Compound; Space group; Functional; Enthalpy of formation [eV atom⁻¹]; observed
zircon-type gadolinium vanadate; -; r2SCAN meta-GGA; -3.25; -
cubic HgPtTe; No. 216; r2SCAN+rVV10; -0.04; -
monoclinic NaLiZn4In2Te8; No. 6; HSE06 hybrid DFT; -0.66; -
tetragonal Li2SmScFe2H12; No. 122; r2SCAN meta-GGA; -0.50; -
orthorhombic KPbAs; No. 62; r2SCAN+rVV10; -0.41; -
rhombohedral Th2Ni2InBi; No. 160; r2SCAN meta-GGA; -0.60; -
monoclinic Th3V4O16; No. 4; r2SCAN meta-GGA; -3.18; -
cubic K2PbUO6; No. 225; HSE06 hybrid DFT; -2.16; -
SnSe; Pnnm; HSE06 hybrid DFT; -0.42; SnSe (Pnma): formation enthalpy -21.7 kcal/mol (298 K, hot-zone calorimetry)
cubic zirconium oxysulfide; -; r2SCAN+rVV10; -2.84; -
tetragonal RhIr2In4Ga; No. 118; DFT (PBEsol); -0.23; -
cubic HfS (hafnium monosulfide); No. 225; r2SCAN meta-GGA; -1.26; -
tetragonal Cr5Ge3; No. 140; r2SCAN meta-GGA; -0.01; -
tetragonal tungsten trioxide; No. 130; r2SCAN+U; -2.20; WO3 (monoclinic, P21/c): formation enthalpy -842.7 kJ/mol, or -2.184 eV/atom (298 K)
tetragonal Ta2Ru4ZnSn; No. 123; HSE06 hybrid DFT; -0.65; -
monoclinic SbTeI (antimony telluroiodide); No. 12; r2SCAN+rVV10; -0.26; formation enthalpy -55.9 kJ/mol (at 298 K, by electromotive force measurements)